| Formula | Symmetry | Case | measured | Functional | Volume per atom [A^3/atom] |
|---|---|---|---|---|---|
| trigonal ordered Si0.5Ge0.5 | P3m1 | - | - | GGA-PBE | 22 |
| rhombohedral Zn2AsF | R3m | under 2 GPa | - | GGA-PBE | 17 |
| rhombohedral LaYAl2O6 | R32 | biaxial ε∥ = -2%, (0001) plane | - | GGA-PBE | 10 |
| trigonal GdNbV4 | P-3m1 | - | - | PBE+U | 17 |
| alpha-Ti | P63/mmc | biaxial ε∥ = +1.5%, (0001) plane | unstrained Ti (P63/mmc): volume 17.66 Å³/atom (diffraction) | r²SCAN | 18 |
| Sn2Si4C3Ge3 | P3m1 | at 2 GPa | - | rev-vdW-DF2 | 16 |
| MgZnO2 | P-4m2 | at 8 GPa | - | GGA-PBEsol | 11 |
| TaAs | I41md | +0.8% biaxial strain in the (001) plane | - | GGA-PBEsol | 17 |
| half-Heusler LiCdP | F-43m | - | - | PBE+D3 | 18 |
| simple cubic Sn | - | under 8 GPa | Sn (I41/amd) at ambient pressure: volume 27.05 Å³/atom (diffraction) | SCAN | 25 |
| monoclinic ordered CGe0.5Si0.5 | C2/m | under 1.5 GPa | - | PBE+D3 | 11 |
| orthorhombic ordered Ta0.5Nb0.5P | Pmm2 | - | - | PET-OMat-S (machine-learned potential) | 16 |